First-principles data

## tetragonal yttrium nickel sulfide Y$_5$NiS$_4$(001) (I4/m)
RPBE results
ΔE_N (RPBE): -1.05 eV

## triclinic thallium molybdenum oxide Tl$_4$Mo$_5$O$_{17}$ (P$\bar{1}$)
r2SCAN results
mean atomic volume: 16 Å³/atom
measured: volume 16.20 Å³/atom (diffraction)

## monoclinic titanium vanadium carbide TiV$_5$C$_6$(131) (C2/m)
the study of adsorption in HSE06+D4 (starting from r2SCAN's structures) results
adsorption energy ΔE_H calculated with HSE06+D4: -0.09 eV
HSE06-D4 adsorption energy of OH: -0.36 eV
ΔΔE_ads(H − OH) with the D4-corrected HSE06 hybrid functional: 0.27 eV

## rhombohedral lithium manganese oxide Li$_2$Mn$_2$O$_3$ (R$\bar{3}$m)
r2SCAN+U results
calculated density: 4.21 g cm⁻³
energy relative to the most stable decomposition products: 5 meV per atom

## tetragonal La-Cu compound La$_3$Cu$_2$(001) (I4/mmm)
r2SCAN results
E$_{surf}$: 0.7 J/m²

## trigonal MnAs$_2$O$_6$ (P$\bar{3}$1m)
r2SCAN+rVV10 results
net magnetic moment μ: 0.0 μ_B/atom

## AgScO2 (P63/mmc)
the study of doping limits (r2SCAN, against HSE06's band edges) results
n-type dopability limit below the conduction-band minimum (CBM): 1.07 eV

## cubic Co-Ga-Sn compound Co$_2$GaSn(211) (Fm$\bar{3}$m)
r2SCAN results
vacuum work function: 4.6 eV